Computed values

Calculations on tetragonal magnesium germanide (Mg2Ge) (P4/nmm) with MACE-MPA-0 (machine-learned potential) yield an atomic volume of 20 Å3/atom. With PBEsol, we obtain for kesterite CZTSe (under uniaxial strain of -3% in the [001] direction) an atomic volume of 22 Å3/atom. As measured, unstrained Cu2ZnSnSe4 (I-42m) has a volume of 22.93 Å³/atom (diffraction). Calculations on LiFe2Si (Fm-3m) with HSE06 (remark: doubtful) yield an atomic volume of 12 Å3/atom. Calculations on ScHf4Ti (Amm2) (+1.2% biaxial strain in the (100) plane) with r2SCAN yield an atomic volume of 22 Å3/atom. Calculations on orthorhombic tantalum(V) oxide (Ta2O5) (Pmmn) (at 5 gigapascals) with PET-OMat-S (machine-learned potential) yield an atomic volume of 14 Å3/atom. Measurements on Ta2O5 (Pmmm) at ambient pressure find a volume of 12.73 Å³/atom (diffraction). Calculations on cubic ErCu4Zn (F-43m) with PET-OMat-S (machine-learned potential) yield an atomic volume of 15 Å3/atom. Calculations on tetragonal SrAu2Zn2 (I4/mmm) with PBEsol yield an atomic volume of 21 Å3/atom. With PET-OMAD-S+D3(BJ) (machine-learned potential), we obtain for monoclinic Hf2TiS5Se (Cm) (under uniaxial strain of +1.5% in the [100] direction) an atomic volume of 20 Å3/atom. With LDA, we obtain for orthorhombic Ta3Mo5 (Cmmm) an atomic volume of 16 Å3/atom. Calculations on monoclinic Li2SiSe3 (Cc) with HSE06 yield an atomic volume of 23 Å3/atom. Calculations on tetragonal Ba2Sr2Cu (P4/mmm) with r2SCAN yield an atomic volume of 50 Å3/atom. Calculations on rhombohedral Ge4C (R3m) with MACE-MPA-0 (machine-learned potential) yield an atomic volume of 18 Å3/atom.